| Compound | Symmetry | Case | Functional | Remark | Result | measured |
|---|---|---|---|---|---|---|
| Ti₂Nb₂VFe | #12 | - | DFT (PBEsol) | - | polycrystalline P-wave velocity 5.990 km/s; isotropic aggregate V_S 2.874 km/s; Debye temperature from elastic constants 384.8 K | - |
| BeSeO₄ | #82 | - | DFT (r2SCAN) | - | min. optical phonon freq. at Γ (imag. as negative) 177.8 cm-1; average lattice thermal conductivity at room temperature 19.08 W m⁻¹ K⁻¹; lattice thermal conductivity perpendicular to the c axis at room temperature 20.38 W m⁻¹ K⁻¹; lattice thermal conductivity κ_L along c at room temperature 16.48 W m⁻¹ K⁻¹; mean κ_lat of the monoisotopic crystal at room temperature 19.42 W m⁻¹ K⁻¹ | - |
| Ti3Sn | Pm-3n | - | DFT (PBEsol) | without LO-TO splitting | highest-frequency Γ mode without LO–TO splitting 313 cm-1 | - |
| Pd₂AgSn | #225 | - | AM05 | - | mean density of states in a window of roughly ±0.2 eV centred on E_F 0.388 states/eV per atom; average band velocity magnitude at E_F 9.277 10⁵ m/s | - |
| BaSrB₂S₅ | #1 | - | DFT (r2SCAN) | - | min. optical phonon freq. at Γ (imag. as negative) 58.13 cm-1; direction-averaged optical dielectric constant 3.867; polarization-averaged long-wavelength refractive index 1.966 | - |
| Ag₂TiSeTe₂ | #36 | fixed Ag₂SnSeTe₂ cell | DFT (PBEsol) | without LO-TO splitting | highest-frequency Γ mode without LO–TO splitting 282 cm-1 | - |
| VRhGa | #107 | - | hybrid DFT (HSE06) | - | mean density of states in a window of roughly ±0.2 eV centred on E_F 0.500 states/eV per atom; average band velocity magnitude at E_F 4.496 10⁵ m/s | - |
| Ta₂GaB | #160 | - | PET-OMAD-S (machine-learned potential) | without LO-TO splitting | highest-frequency Γ mode without LO–TO splitting 708 cm-1 | - |
| MgZn₅O₆ | #164 | - | HSEsol | - | calculated energy gap 3.10 eV | - |
| Sr₂GaTaO₆ | #12 | - | DFT (r2SCAN) | - | V/N 12.3 Å3/atom | Sr2GaTaO6 (I4/m): volume 12.27 Å³/atom (298 K, diffraction) |
| chalcopyrite AgAlSe₂ | - | at 1 gigapascals | DFT (r2SCAN) | - | V/N 24.2 Å3/atom | AgAlSe2 (I-42d) at ambient pressure: volume 23.83 Å³/atom (diffraction) |
| Al₅As₂P₃ | #160 | -1.5% equibiaxial strain in (0001) | GFN1-xTB (tight binding) | - | energy relative to the unstrained structure 4.558 meV/atom; mean in-plane stress (negative in compression) -2.321 GPa | - |
| Cd₂Hg₃Te₅ | #119 | - | Stillinger-Weber (force field) | - | min. optical phonon freq. at Γ (imag. as negative) 31.96 cm-1 | - |
| La₂Ag₂SbP | #187 | - | DFT (r2SCAN) | - | calculated density 7.191 g/cm³; avg. NN distance r_NN 2.838 Å; lattice constant a 4.525 Å; cell parameter along the c axis 8.416 Å; average distance from the Ag site to its 3 nearest neighbors 2.613 Å | - |
| FrLiCdTeSe | #20 | - | r2SCAN+SOC | - | effective mass of electrons 0.18 m0 | - |
| Hf₃TiO₈ | #12 | fixed Hf₃ZrO₈ cell | DFT (PBEsol) | - | calculated direct band gap 2.399 eV | - |
| TiHf₂Ge₆ | #21 | - | hybrid DFT (HSE06) | - | mean density of states in a window of roughly ±0.4 eV centred on E_F 0.326 states/eV per atom | - |
| Li₂CdIn | #216 | - | BEEF-vdW | - | V/N 20.0 Å3/atom | - |
| InAlTe2 | C2/m | - | hybrid DFT (HSE06) | - | calculated energy gap 1.36 eV | - |
| brownmillerite Sr₂In₂O₅ | #46 | uniaxial [001] strain of +2%, laterally clamped | DFT (PBEsol) | - | min. optical phonon freq. at Γ (imag. as negative) 59.40 cm-1 | - |
| PdCuSb₂ | #164 | fixed PdAuSb₂ cell | DFT (r2SCAN) | - | mean density of states in a window of roughly ±0.2 eV centred on E_F 0.374 states/eV per atom; average band velocity magnitude at E_F 7.687 10⁵ m/s; direction-averaged ω_p 5.994 eV; intraband plasma frequency ω_p (E ∥ ab) 6.395 eV; c-axis unscreened plasma energy 5.098 eV; mean ρ_0 × λ over crystal directions 12.68 10⁻¹⁶ Ω m² | - |
| CaMn₂Si₂N | #139 | - | DFT (PBEsol) | not the ground state | elastic constant C13 112.8 GPa; elastic constant C33 376.8 GPa; elastic constant C44 59.23 GPa; maximum spin magnetic moment on a single atom 1.098 μ_B; Poisson's ratio (Voigt–Reuss–Hill average) 0.347 | - |
| AlGa3N3As | Cm | - | hybrid DFT (HSE06) | - | mean density of states in a window of roughly ±0.2 eV centred on E_F 0.037 states/eV per atom | - |
| γ-FeSi₂ | - | +1.2% equibiaxial strain in (001) | DFT (r2SCAN) | - | min. optical phonon freq. at Γ (imag. as negative) 297.4 cm-1 | - |
| PtAg₅ | #189 | - | DFT (PBEsol) | - | resistivity ρ at 300 K 2.7 uOhm cm | - |
| CdZn₄Se₄Te | #160 | - | Stillinger-Weber (force field) | - | min. optical phonon freq. at Γ (imag. as negative) 36.94 cm-1 | - |
| Hf₂N₂S | #194 | - | DFT (r2SCAN) | - | lattice constant a 3.571 Å; cell parameter along the c axis 12.75 Å; calculated density 9.832 g/cm³; avg. NN distance r_NN 2.245 Å; closest interatomic contact involving hafnium 2.108 Å | - |
| WCu₂Ni | #123 | - | hybrid DFT (HSE06) | - | elastic constant C44 56.90 GPa | - |
| Ba₃PCl₃ | #221 | - | BEEF-vdW | - | ΔH_f -2.20 eV per atom | - |
| BaHfP2O8 | P-3m1 | -1.5% biaxial strain in the (0001) plane | DFT (r2SCAN) | - | lattice constant a 5.184 Å; cell parameter along the c axis 7.608 Å; calculated density 4.743 g/cm³; avg. NN distance r_NN 1.684 Å; minimum distance from P to its nearest neighbors 1.505 Å; d_max from P to its first coordination shell 1.536 Å | - |
| Au₂GeSb | #166 | - | DFT (PBEsol) | without LO-TO splitting | highest-frequency Γ mode without LO–TO splitting 144 cm-1 | - |
| NbNiGe | #129 | fixed ZrNiGe cell | DFT (PBEsol) | - | resistivity ρ at 300 K 63.1 uOhm cm | - |